Calculated properties

Calculations on monoclinic Ti<sub>3</sub>VO<sub>8</sub> in C2/m (+1.5% biaxial strain in (100), no Poisson relaxation) with MACE-MPA-0 (machine-learned potential) yield an E<sub>strained</sub> − E<sub>unstrained</sub> of 7.090 meV/atom and a mean in-plane stress σ<sub>∥</sub> (positive = tensile) of 6.931 GPa.
Calculations on orthorhombic Li<sub>2</sub>TaNbO<sub>6</sub> in Pmm2 with HSE06@PBE yield a calculated energy gap of 4.44 eV.
Calculations on orthorhombic TaNbP<sub>2</sub> in Imm2 (+1.6% equibiaxial strain in (001)) with DFT (PBEsol) yield an E<sub>strained</sub> − E<sub>unstrained</sub> of 8.898 meV/atom and a mean in-plane stress σ<sub>∥</sub> (positive = tensile) of 5.929 GPa.
With DFT (PBE), we obtain for orthorhombic In<sub>2</sub>Ga<sub>2</sub>AlSb<sub>5</sub> in Imm2 (+3% equibiaxial strain in (001)) a calculated energy gap of 0.00 eV.
Calculations on tetragonal MgSnO<sub>2</sub> in I4mm with SevenNet-0+D3(BJ) (machine-learned potential) yield a formation energy from the elements of -1.84 eV atom⁻¹.
As measured, Ru (P63/mmc) has a volume of 13.57 Å³/atom (diffraction). With r²SCAN+rVV10, we obtain for cubic Ru in Fm-3m a volume of 13.5 Å^3/atom.
With DFT (LDA), we obtain for tetragonal Ba<sub>4</sub>BiSb in I4mm (-1.6% equibiaxial strain in (001)) a D(E) averaged from about 0.2 eV below to about 0.2 eV above E<sub>F</sub> of 0.615 states/eV per atom, an E<sub>strained</sub> − E<sub>unstrained</sub> of 3.343 meV/atom and a mean in-plane stress σ<sub>∥</sub> (positive = tensile) of -0.909 GPa.
Calculations on cubic TiGeO<sub>4</sub> in F-43m with GW (G₀W₀@PBE) yield a calculated smallest direct gap of 6.915 eV.
With HSE06@PBE, we obtain for a 2D sheet of SnGeS<sub>2</sub>Se<sub>2</sub> (-1% uniaxial strain along the shortest lattice vector) an ionization energy of 6.23 eV.
With SevenNet-l3i5+D3(BJ) (machine-learned potential), we obtain for rhombohedral Au<sub>3</sub>AsSe<sub>3</sub> in R3c a formation energy from the elements of -0.01 eV atom⁻¹.
Measurements on BaTiO3 (Pm-3m) find a band gap of 3.41 eV (thermal gap from high-temperature equilibrium conductivity (above 600 C), conductivity minimum vs PO2). Calculations on cubic perovskite BaTiO<sub>3</sub> with RPBE yield a calculated smallest direct gap of 1.963 eV.
Calculations on tetragonal MgLa<sub>2</sub>O<sub>4</sub> in I4/mmm (shear strain of +2.25% between the [110] and [001] directions) with MACE-MPA-0+D3(BJ) (machine-learned potential) yield an E<sub>strained</sub> − E<sub>unstrained</sub> of 1.599 meV/atom and a τ of 1.694 GPa.
With DFT (PBE), we obtain for orthorhombic HfTiSi<sub>4</sub> in F222 (at 2.5 gigapascals) a D(E) averaged from about 0.2 eV below to about 0.2 eV above E<sub>F</sub> of 0.347 states/eV per atom.
With PW91, we obtain for cubic Mn<sub>3</sub>S<sub>4</sub> in Fd-3m (+3.6% equibiaxial strain in (111)) a D(E) averaged from about 0.4 eV below to about 0.4 eV above E<sub>F</sub> of 0.589 states/eV per atom, a spin polarization near the Fermi level of 63.39 % and a largest atomic spin magnetic moment of 3.724 Bohr magnetons.
With hybrid DFT (HSE06), we obtain for a 2D sheet of BiSbSe<sub>2</sub>Te a calculated smallest direct gap of 1.591 eV.
With DFT (r2SCAN), we obtain for orthorhombic MoAg in Cmmm (-0.8% equibiaxial strain in (100)) a D(E) averaged from about 0.2 eV below to about 0.2 eV above E<sub>F</sub> of 0.655 states/eV per atom, an average band velocity magnitude at E<sub>F</sub> of 5.977 10⁵ m/s, an E<sub>strained</sub> − E<sub>unstrained</sub> of 0.429 meV/atom and a mean in-plane stress σ<sub>∥</sub> (positive = tensile) of -0.456 GPa.
Experiment gives unstrained TiO2 (rutile, P42/mnm) a highest zone-centre phonon of 826 cm⁻¹ (Raman). Calculations on rutile TiO<sub>2</sub> in P4<sub>2</sub>/mnm (+3% equibiaxial strain in (110)) with DFT (LDA) (remark: without LO-TO splitting) yield a highest-frequency Γ mode without LO–TO splitting of 775 cm-1.
With DFT (PBE), we obtain for tetragonal InBP<sub>2</sub> in P-4m2 (+3% equibiaxial strain in (001)) a calculated energy gap of 0.42 eV.
With PET-OMat-S (machine-learned potential), we obtain for trigonal WSiC<sub>2</sub> in P3m1 an elastic modulus C<sub>44</sub> of 38.43 GPa, a Hill-averaged Poisson ratio of 0.352, a longitudinal sound velocity v<sub>l</sub> (polycrystalline) of 6.131 km s⁻¹, a transverse elastic wave velocity in the polycrystal of 2.926 km s⁻¹ and a θ<sub>D</sub> from the mean sound velocity of 431.9 K.
With PW91, we obtain for rhombohedral BaB<sub>2</sub>ZrO<sub>6</sub> in R-3 (-1% equibiaxial strain in (0001)) (remark: doubtful) a hole conductivity effective mass (directional harmonic mean) of 4.746 m_e.
With DFT (PBEsol), we obtain for Cu3Au-type AuAg<sub>3</sub> a volume of 16.9 Å^3/atom.
Experimentally, ZnSO4 (Pnma) has a = 8.604, b = 6.746, c = 4.774 Å (crystal structure refinement, on the paper's own axes). Calculations on orthorhombic ZnSO<sub>4</sub> in Pnma (-0.8% axial strain in the [010] direction) with DFT (PBEsol) yield a length of lattice vector b of 6.624 Å, an avg. NN distance r<sub>NN</sub> of 1.567 Å, a min. S–1NN distance of 1.473 Å and a maximum distance from S to its first-shell neighbors of 1.517 Å.
Calculations on rhombohedral LaYAl<sub>2</sub>O<sub>6</sub> in R32 with HSE06@PBE yield a calculated smallest direct gap of 6.728 eV.
When HfO2 (monoclinic, P21/c) is measured, the formation enthalpy is -1144.7 kJ/mol, or -3.9547 eV/atom (298 K). With DFT (PBEsol), we obtain for HfO2 in Pca21 (remark: doubtful: it includes the strain energy of another functional's geometry) a formation energy from the elements of -3.71 eV atom⁻¹.
With DFT (r2SCAN), we obtain for a 2D sheet of GeBiSbS<sub>4</sub> (remark: doubtful) an ionization energy of 6.22 eV.
With PBE+D3(BJ), we obtain for rhombohedral GaAlO<sub>3</sub> in R3m a lowest zone-center optical phonon frequency (negative if imaginary) of 105.7 cm-1, a mean clamped-ion dielectric constant of 3.798 and a direction-averaged n(0) of 1.949.
Calculations on In4P3Cl3 in Cm with DFT (PBE) yield a calculated energy gap of 0.00 eV.
With hybrid DFT (HSE06), we obtain for tetragonal Cs<sub>3</sub>BrI<sub>2</sub> in P4/mmm (+0.5% equibiaxial strain in (001)) a calculated energy gap of 4.99 eV.
Experimentally, unstrained ZnS (4-layer polytype, P63mc) has a volume of 19.81 Å³/atom (diffraction). Calculations on 4H-ZnS in P6<sub>3</sub>mc (-1.5% equibiaxial strain in (0001)) with Stillinger-Weber (force field) yield a volume of 19.5 Å^3/atom.
As measured, unstrained LaNi5 (P6/mmm) has a volume of 14.42 Å³/atom (diffraction). Calculations on CaCu5-type LaNi5 in P6/mmm (-1.5% biaxial strain in the (11-20) plane) with PET-OMat-S (machine-learned potential) yield a volume of 14.0 Å^3/atom.
Calculations on monoclinic YScIn<sub>2</sub>N<sub>4</sub> in Cm (shear strain of +4.5% between the [001] and [010] directions) with hybrid DFT (HSE06) yield a calculated smallest direct gap of 2.237 eV.
Calculations on trigonal Ru<sub>6</sub>Rh<sub>7</sub>Co in P3m1 with optB88-vdW yield a magnetic moment of 0.10 μ_B/atom.